We ran GGA-PBEsol on fluorite CdF2 in Fm-3m (at 3 GPa) and found that its lattice constant a is 5.350 Å, its density is 6.524 g/cm³, its mean distance to the nearest neighbour is 2.317 Å, its shortest distance from Cd to its first shell of neighbours is 2.317 Å, its longest distance from Cd to its first shell of neighbours is 2.317 Å and its change in volume is -2.533 %. In experiments on CdF2 (Fm-3m) at ambient pressure, a = 5.388 Å. In experiments on CdF2 (fluorite, Fm-3m) at ambient pressure, the density is 6.34 g/cm³ (single crystal, 297.65 K).

We ran GGA-PBEsol on L12 AuCu3 and found that its lattice constant a is 3.709 Å, its density is 12.62 g/cm³, its mean distance to the nearest neighbour is 2.623 Å, its shortest distance from Cu to its first shell of neighbours is 2.623 Å and its longest distance from Cu to its first shell of neighbours is 2.623 Å. When AuCu3 (Pm-3m) is measured, a = 3.74 Å (ordered cubic).

We ran GGA-PBEsol on wurtzite aluminum nitride in #186 (uniaxial strain ∥ [1-100]: +1.5%) and found that its lattice constant a is 3.145 Å, its lattice constant c is 4.967 Å, its density is 3.230 g/cm³, its mean distance to the nearest neighbour is 1.896 Å, its shortest distance from Al to its first shell of neighbours is 1.896 Å and its longest distance from Al to its first shell of neighbours is 1.905 Å. Measurements on unstrained AlN (hexagonal, P63mc) find a density of 3.2 g/cm³. Measurements on unstrained AlN (wurtzite, P63mc) find a = 3.111, c = 4.978 Å (298 K).

When MgHgS2 in P-4m2 is calculated with GGA-PBEsol, the lattice constant a is 4.112 Å, the lattice constant c is 5.652 Å, the density is 5.022 g/cm³, the mean distance to the nearest neighbour is 2.472 Å, the shortest distance from S to its first shell of neighbours is 2.447 Å and the longest distance from S to its first shell of neighbours is 2.544 Å.

When perovskite barium tin oxide (P = 5 GPa) is calculated with GGA-PBEsol, the lattice constant a is 4.086 Å, the density is 7.399 g/cm³, the mean distance to the nearest neighbour is 2.212 Å, the shortest distance from O to its first shell of neighbours is 2.043 Å, the longest distance from O to its first shell of neighbours is 2.043 Å and the change in volume is -2.985 %. Experimentally, BaSnO3 (Pm-3m) at ambient pressure has a = 4.118 Å (powder X-ray diffraction) and a density of 7.24 g/cm³.

When diamond (carbon) is calculated with GGA-PBEsol, the lattice constant a is 3.554 Å, the density is 3.555 g/cm³, the mean distance to the nearest neighbour is 1.539 Å, the shortest distance from C to its first shell of neighbours is 1.539 Å and the longest distance from C to its first shell of neighbours is 1.539 Å. When C (Fd-3m) is measured, a = 3.567 Å (diamond, 298 K, natural specimen, X-ray diffraction) and the density is 3.52 g/cm³ (diamond, natural).

We ran GGA-PBEsol on B4 zinc(II) oxide (uniaxial strain ∥ [0001]: +1.5%) and found that its lattice constant a is 3.215 Å, its lattice constant c is 5.294 Å, its density is 5.704 g/cm³, its mean distance to the nearest neighbour is 1.972 Å, its shortest distance from Zn to its first shell of neighbours is 1.972 Å and its longest distance from Zn to its first shell of neighbours is 1.979 Å. As measured, unstrained ZnO (P63mc) has a density of 5.6 g/cm³ (pigment). As measured, unstrained ZnO (wurtzite, P63mc) has a = 3.249, c = 5.207 Å (300 K).

When NaNCO in #160 (-0.75% (0001) biaxial strain) is calculated with r²SCAN, the lattice constant a is 3.534 Å, the lattice constant c is 15.12 Å, the density is 1.979 g/cm³, the mean distance to the nearest neighbour is 1.502 Å, the shortest distance from N to its first shell of neighbours is 1.185 Å and the longest distance from N to its first shell of neighbours is 1.185 Å. As measured, unstrained NaNCO (F5_1 type, R3m) has a density of 1.937 g/cm³. As measured, unstrained NaNCO (R3m) has a = 3.576, c = 15.1 Å.